{"formula": "Ca4PbO5", "sg": "I4", "xc": "GGA-PBEsol", "volume per atom [A^3/atom]": 14.4}
{"formula": "Zn₃AsCl₃", "sg": "Pm", "xc": "r²SCAN", "volume per atom [A^3/atom]": 25.4}
{"formula": "Ca₂PdCuP₂", "sg": "P6̄m2", "case": "(0001) biaxial strain, ε = +1%", "xc": "GGA-PBEsol", "volume per atom [A^3/atom]": 19.0}
{"formula": "Ni₂W₂Si₃Ge", "sg": "P4mm", "xc": "HSE", "volume per atom [A^3/atom]": 12.9}
{"formula": "ZrTi₄Ir", "sg": "C2/m", "xc": "BEEF-vdW", "volume per atom [A^3/atom]": 17.3}
{"formula": "thallium lead iodide", "sg": "Cmcm", "case": "(001) biaxial strain, ε = +3.6%", "xc": "PET-MAD-S 1.6 (machine-learned potential)", "volume per atom [A^3/atom]": 44.1, "lab value": "unstrained TlPbI3 (Cmcm): volume 40.81 Å³/atom (diffraction)"}
{"formula": "Cu₂TiSeTe₂", "sg": "Cmc2₁", "case": "uniaxial [010] strain of -1.5%", "xc": "r²SCAN", "volume per atom [A^3/atom]": 21.4}
{"formula": "In2GaN3", "sg": "Immm", "xc": "r²SCAN", "volume per atom [A^3/atom]": 11.6}